Simulation summary

Within SOGGA11, AlAuF6 [R-3] (remark: doubtful: a missing or small moment may come from starting with too little spin, or none) is found to have a theoretical VBM–CBM gap of 0.0 eV. GaCuSiSe4 [I-4] was studied in HISS, where its theoretical VBM–CBM gap equals 3.1 eV. Within DFT-LDA, In3Ga5Se5S3 [P3m1] (at 3 GPa) is found to have a theoretical VBM–CBM gap of 0.6 eV. TeS2 [R-3m] (+1.2% uniaxial strain along [11-20]) was studied in HSE06+D3, where its theoretical VBM–CBM gap equals 0.7 eV. NiAs-type CuSn (-1% biaxial strain parallel to (0001)) was studied in HSE06 hybrid DFT, where its theoretical VBM–CBM gap equals 0.0 eV. Experiment gives unstrained GaAu (B31, Pnma) a band gap of 0 eV (a metal, no gap). Within MS0, GaAu [P2_1/m] (using the AuSn cell parameters) is found to have a theoretical VBM–CBM gap of 0.0 eV. Rb2Ra2S2O [Cm] was studied in r2SCANh, where its theoretical VBM–CBM gap equals 2.1 eV. Within HISS, NbLaCa2O6 [I4/m] is found to have a theoretical VBM–CBM gap of 5.2 eV. Within AM05, ordered Cd0.5Zn0.5Te [Pmm2] is found to have a theoretical VBM–CBM gap of 0.8 eV. Within r2SCAN meta-GGA, AlIn3P3As [R3m] is found to have a theoretical VBM–CBM gap of 1.4 eV. Pt9Al2Sn [P-3m1] was studied in HISS, where its theoretical VBM–CBM gap equals 0.0 eV. Measurements on unstrained TiSe2 (P-3m1) find a band gap of 0.07 eV. Within HSE06+D3(BJ), 1T-TiSe2 [P-3m1] (shear strain of +1.5% between the [1-100] and [0001] directions) is found to have a theoretical VBM–CBM gap of 0.0 eV. Within DFT-LDA, Ga2AgLiSe3Te [P1] is found to have a theoretical VBM–CBM gap of 1.0 eV. GeSi3 [Pmmn] (-1.5% biaxial strain in the (001) plane) was studied in HSE06 hybrid DFT, where its theoretical VBM–CBM gap equals 1.0 eV. InRh2Mg [Fm-3m] was studied in r2SCAN+rVV10, where its theoretical VBM–CBM gap equals 0.0 eV. Within HSE06 hybrid DFT, In4PSb3 [P3m1] (on the lattice of In4AsSb3) is found to have a theoretical VBM–CBM gap of 0.0 eV.